In the lab, CaClF (P4/nmm) shows a refractive index of 1.635 (at 589 nm, along c). r2SCAN shifted to the HSE06 gap gives rorisite (CaClF) (P4/nmm) a zero-frequency electronic refractive index of 1.70, a clamped-ion dielectric permittivity ε(∞) of 2.88, a n(589 nm) of 1.72, a birefringence Δn at long wavelengths of 0.025, an optical birefringence at 589 nm of 0.027 and a ν<sub>d</sub> of 57.
r2SCAN+rVV10 gives NH<sub>4</sub>ZrF<sub>5</sub>·H<sub>2</sub>O (P2<sub>1</sub>/c) an absolute value of the nuclear quadrupole coupling constant of zirconium of 36.1 MHz, a highest NQR transition frequency for Zr of 10.5 MHz, an electric field gradient (EFG) V<sub>zz</sub> at oxygen nuclei of -12.4 ×10²¹ V/m², a η<sub>Q</sub>(O) of 0.68, an absolute value of the nuclear quadrupole coupling constant of oxygen of 7.65 MHz and a highest NQR transition frequency for O of 2.14 MHz.
r2SCAN+rVV10 predicts that URb<sub>2</sub>O<sub>2</sub>S<sub>2</sub> (C2/m) has an absolute value of the nuclear quadrupole coupling constant of sulfur of 8.28 MHz and a highest NQR transition frequency for S of 4.15 MHz.
DFT (r2SCAN) predicts that Pt<sub>2</sub>MnTa (P4/mmm) has an absolute value of the nuclear quadrupole coupling constant of manganese of 17.1 MHz and a highest NQR transition frequency for Mn of 5.12 MHz.